DFT results

| Compound | Symmetry | Case | Functional | Remark | Calculated band gap [eV] | lab value |
|---|---|---|---|---|---|---|
| LiNbO3-type ZnTiO$_3$ | - | uniaxially strained by +1.6% along [1$\bar{1}$00], zero transverse strain | hybrid DFT (HSE06) | - | 4.53 | unstrained ZnTiO3 (R-3): band gap = 3.1 eV |
| Cu$_2$SnSiO$_6$ | Pmm2 | - | HSE06+D3(BJ) | not the ground state | 2.73 | - |
| In$_2$Ga$_2$S$_3$Te | P3m1 | - | HLE17 | - | 0.81 | - |
| Ba$_2$GaTaO$_6$ (barium gallium tantalum oxide) | Fm$\bar{3}$m | - | GW (G₀W₀@HSE06) | - | 6.01 | - |
| ordered CGe$_{0.5}$Si$_{3.5}$ | Imm2 | - | DFT (r2SCAN) | - | 0.00 | - |
| Sr2TiO4 | Pbam | on the lattice of Sr2HfO4 | hybrid DFT (HSE06) | - | 4.18 | unstrained Sr2TiO4 (Ruddlesden-Popper n=1 layered perovskite, tetragonal, I4/mmm): band gap = 3.33 eV (powder, UV-Vis diffuse reflectance) |
| LiIrSe2 | P-3m1, No. 164 | - | WC | - | 0.65 | - |
| CdHgSb$_4$S$_8$ | C2/m | - | DD-PBE0 | - | 1.30 | - |
| AsSBr | P2$_1$/m | - | SCAN | - | 1.45 | AsSBr (phase not stated): band gap = 2.5 eV (temperature dependence of conductivity) |
| HfZr2GeO8 | P-42m | - | hybrid DFT (HSE06) | - | 5.58 | - |
| MgSn$_2$S$_2$Se | I4/mmm | - | hybrid DFT (HSE06) | - | 0.84 | - |
| K$_3$ClBr$_2$ | P$\bar{3}$m1 | pressurized to 2 GPa | DD-RSH-CAM | - | 8.16 | - |
| ordered Al$_{0.75}$In$_{0.25}$N | P$\bar{4}$3m | - | GW (G₀W₀@r2SCAN) | - | 4.14 | - |
| La$_7$Tl intermetallic | Fm$\bar{3}$m | - | DFT-PBEsol | - | 0.00 | - |
| Ga$_3$AsS$_2$ | Immm | - | hybrid DFT (HSE06) | - | 0.00 | - |
| CaLi$_2$AlS$_4$ (calcium lithium aluminum sulfide) | I$\bar{4}$2m | - | HSEsol+SOC | - | 0.00 | - |
| MgHg$_3$SSe$_2$Te | Cm | +1.2% isotropic strain within the (100) plane | DFT (r2SCAN) | - | 0.29 | - |
| LaMg2Cu2 | I4/mmm | - | MS2 | - | 0.00 | - |
| RbK2NaBr4 | P2/m | -1.5% biaxial strain in the (001) plane | hybrid DFT (HSE06) | - | 5.34 | - |
| RbVBr$_6$ (rubidium vanadium bromide) | C2/m | at the lattice parameters of CsVBr$_6$ | hybrid DFT (HSE06) | - | 1.37 | - |
| LuCu$_4$In intermetallic | F$\bar{4}$3m | under biaxial strain of +3.6% in the (001) plane, other dimensions fixed | OFR2 | - | 0.00 | - |
| MgZrRuRh intermetallic | F$\bar{4}$3m | - | hybrid DFT (HSE06) | - | 0.00 | - |
| Nb2PtAu | P4/mmm | on the lattice of Nb2PtNi | HSEsol+SOC | - | 0.00 | - |
| ordered Mg$_{0.75}$Zn$_{0.25}$Cl$_2$ | C2 | - | DFT (r2SCAN) | doubtful: it relaxed to a cell whose proportions differ from the given one's by over 8% | 5.59 | - |
| MgGaAlSe$_2$Te$_2$ | C2 | - | vdW-DF | - | 1.41 | - |
| Cd$_2$SnGeBr$_8$ | P$\bar{1}$ | - | hybrid DFT (HSE06) | - | 2.97 | - |
| cubic antiperovskite Mg$_3$NP | - | - | hybrid DFT (HSE06) | - | 2.51 | - |
| MgAgCl$_3$ (magnesium silver chloride) | R$\bar{3}$ | - | hybrid DFT (HSE06) | - | 4.42 | - |
| AgGeSiAs$_3$ | P1 | - | hybrid DFT (HSE06) | - | 0.00 | - |
| Ag2SiS3 | Cc | - | hybrid DFT (HSE06) | - | 2.48 | - |
| Y$_3$LuB$_4$ (yttrium lutetium boride) | Cm | +1.6% isotropic strain within the (001) plane | DFT (LDA) | - | 0.00 | - |
| BeCdO$_2$ (beryllium cadmium oxide) | I$\bar{4}$2d | -1% uniaxial deformation along [100] | DFT-PBEsol | - | 1.37 | - |